Computed values

Crystal	Symmetry	System	Functional	Remark	Result	experiment
La-Pt-Cd compound La2Pt2Cd	No. 12	-	r2SCAN	-	a-axis length 7.652 Å; unit cell dimension b 8.476 Å; cell parameter along the c axis 4.729 Å; density 10.75 g/cm3; avg. NN distance r_NN 2.890 Å; mean nearest-neighbour (NN) distance of cadmium for a coordination number of 4 2.866 Å	-
Ti2SiO	No. 160	-	HSE12	-	min. optical phonon freq. at Γ (imag. as negative) 153.7 1/cm	-
LuTaN2 (lutetium tantalum nitride)	No. 194	-	r2SCAN	-	atomic volume 11.5 Å^3/atom	-
Ba2Lu2O5 (barium lutetium oxide)	No. 123	+3% (001) biaxial strain, out-of-plane dimension fixed	PBEsol	-	strain energy per atom 26.06 meV atom⁻¹; average in-plane normal stress (+ tensile, − compressive) 7.727 GPa	-
Mo-Ni compound MoNi2	No. 191	-	HSE06	-	min. optical phonon freq. at Γ (imag. as negative) 75.72 1/cm	-
MoO2I2	No. 15	at p = 2 GPa	HSEsol+SOC	-	calculated E_gap 0.00 eV	-
SnSiGe2	No. 160	-	GFN1-xTB (tight binding)	-	atomic volume 25.3 Å^3/atom	-
PbTe (lead telluride)	No. 194	-	PBEsol	-	polycrystalline shear modulus in the Voigt-Reuss-Hill approximation 20.62 GPa; VRH-averaged elastic modulus E 53.32 GPa; elastic constant C11 55.04 GPa; elastic constant C12 30.26 GPa; elastic constant C13 36.80 GPa; elastic constant C33 76.66 GPa	PbTe (Fm-3m): shear modulus = 23.1 GPa, Young's modulus = 58 GPa
Mg2Zn4Se4STe	P1	-	PBEsol	-	incompressibility 57 GPa	-
Li2AgPS4	I-42m	-	AFQMC	-	cohesive energy E_c 3.546 eV per atom	-
CaRhCoP2	I-4m2	+1.5% shear strain between [110] and [001]	r2SCAN	-	density of states N(E) averaged over approximately E_F ± 0.2 eV 0.448 states/eV per atom; spin polarization ratio near the Fermi energy 24.92 %; maximum local spin moment 1.107 Bohr magnetons; strain energy per atom 0.912 meV atom⁻¹; shear stress 1.308 GPa	-
YHfB4 (yttrium hafnium boride)	No. 191	-	LDA	-	atomic volume 10.5 Å^3/atom	-
AsTe	No. 139	-	HSEsol	-	density of states N(E) averaged over approximately E_F ± 0.2 eV 0.264 states/eV per atom; average Fermi velocity 14.26 10⁵ m/s	-
MgHgTe2 (magnesium mercury telluride)	No. 12	-	PBEsol	without LO-TO splitting	top zone-centre optical mode 221 1/cm	-
Sr3Ca3PbS8 (strontium calcium lead sulfide)	No. 166	-	TASK	-	calculated E_gap 0.97 eV	-
Na2BiInS4 (sodium bismuth indium sulfide)	No. 10	same cell size and shape as Na2BiInSe4	HSE12s	-	calculated minimum direct band gap 2.573 eV	-
MgCdV2O7	C2	-	PBEsol	-	transverse elastic wave velocity in the polycrystal 2.688 km s⁻¹; elastic Debye temperature θ_D 383.0 K	-
AlBNP	No. 25	-2% biaxial strain parallel to (010)	PBEsol	-	min. optical phonon freq. at Γ (imag. as negative) 271.0 1/cm	-
CaScS2	P63/mmc	on the lattice of CaYS2	HSE06	-	calculated E_gap 0.00 eV	-
AlB4P3As2	No. 160	at p = 6 GPa	r2SCAN	-	min. optical phonon freq. at Γ (imag. as negative) 89.12 1/cm	-
PSeCl	P3m1	-	HSE06+D3	without LO-TO splitting	top zone-centre optical mode 410 1/cm	-
Hg3BeS2Se2	No. 42	+2% biaxial strain parallel to (001)	PBEsol	-	strain energy per atom 3.412 meV atom⁻¹; average in-plane normal stress (+ tensile, − compressive) 1.147 GPa	-
YTeH	P-6m2	-3.6% uniaxial strain along [0001]	r2SCAN+rVV10	-	atomic volume 19.0 Å^3/atom	-
CuZr2As3 (copper zirconium arsenide)	No. 115	-	PET-OMat-S (machine-learned potential)	-	incompressibility 106 GPa	-